DFT results

HSE06 gives C4H10CuN2O4 [#12] a highest Cu on-site moment magnitude within atom-centered spheres of 0.73 μB. HSE06 gives NbMoSe4 [#187] a highest Nb on-site moment magnitude within atom-centered spheres of 0.55 μB. HSE06 predicts that La2IrS5 [Pbam] has a highest Ir on-site moment magnitude within atom-centered spheres of 0.30 μB. HSE06 gives MgCo3P8O24 [#5] a highest Co on-site moment magnitude within atom-centered spheres of 2.65 μB. HSE06 gives Ba5AuI5 [C2/m] a highest Au on-site moment magnitude within atom-centered spheres of 0.10 μB. HSE06 predicts that FePCl8 [#57] has a highest Fe on-site moment magnitude within atom-centered spheres of 3.93 μB and a highest Cl on-site moment magnitude within atom-centered spheres of 0.16 μB. HSE06 gives Fe2OBr2 [Fddd] a highest Fe on-site moment magnitude within atom-centered spheres of 3.39 μB. HSE06 predicts that CsFePuCl6 [#5] has a highest Pu on-site moment magnitude within atom-centered spheres of 4.70 μB and a highest Fe on-site moment magnitude within atom-centered spheres of 3.61 μB. HSE06 gives Sr2CoTeO6 [#2] a highest Co on-site moment magnitude within atom-centered spheres of 2.63 μB. Experiment gives Sr2CoTeO6 (P21/c) an ordered moment of 2.25 μB (for Co, 4 K, neutron powder diffraction). HSE06 gives Cu2InIrO6 [C2/c] a highest Cu on-site moment magnitude within atom-centered spheres of 0.71 μB and a highest O on-site moment magnitude within atom-centered spheres of 0.29 μB. HSE06 gives RbPbCrCl6 [#149] a highest Cr on-site moment magnitude within atom-centered spheres of 2.77 μB. HSE06 gives LiCuCoF6 [#102] a highest Co on-site moment magnitude within atom-centered spheres of 3.18 μB, a highest Cu on-site moment magnitude within atom-centered spheres of 0.85 μB and a highest F on-site moment magnitude within atom-centered spheres of 0.14 μB. HSE06 predicts that AgCu2PdCl6 [#148] has a highest Pd on-site moment magnitude within atom-centered spheres of 0.93 μB and a highest Cu on-site moment magnitude within atom-centered spheres of 0.10 μB. HSE06 predicts that Cr3SeI6Br [#156] has a highest Cr on-site moment magnitude within atom-centered spheres of 3.11 μB, a highest Se on-site moment magnitude within atom-centered spheres of 0.28 μB and a highest I on-site moment magnitude within atom-centered spheres of 0.10 μB. HSE06 gives TiH2I3 [#194] a highest Ti on-site moment magnitude within atom-centered spheres of 0.86 μB. HSE06 predicts that BaPr2NiO5 [Immm] (remark: 4f moments left out) has a highest Ni on-site moment magnitude within atom-centered spheres of 1.64 μB. HSE06 predicts that OsOBr2 [Immm] has a highest Os on-site moment magnitude within atom-centered spheres of 0.57 μB. HSE06 predicts that NaPtO3 [#148] has a highest Pt on-site moment magnitude within atom-centered spheres of 0.32 μB and a highest O on-site moment magnitude within atom-centered spheres of 0.18 μB. HSE06 gives stibivanite (VSb2O5) [C2/c] a highest V on-site moment magnitude within atom-centered spheres of 0.69 μB and a highest O on-site moment magnitude within atom-centered spheres of 0.10 μB. HSE06 predicts that Rb3CeNb2O8 [#164] has a highest Ce on-site moment magnitude within atom-centered spheres of 0.94 μB. HSE06 gives YCu6O8 [#225] a highest Cu on-site moment magnitude within atom-centered spheres of 0.70 μB and a highest O on-site moment magnitude within atom-centered spheres of 0.18 μB. HSE06 predicts that BaV4O8 [#12] has a highest V on-site moment magnitude within atom-centered spheres of 1.47 μB. HSE06 gives Ag3FeF8 [#1] a highest Fe on-site moment magnitude within atom-centered spheres of 4.06 μB, a highest Ag on-site moment magnitude within atom-centered spheres of 0.62 μB and a highest F on-site moment magnitude within atom-centered spheres of 0.18 μB. HSE06 gives Sr3Ga2TaO9 [#164] a highest O on-site moment magnitude within atom-centered spheres of 0.31 μB.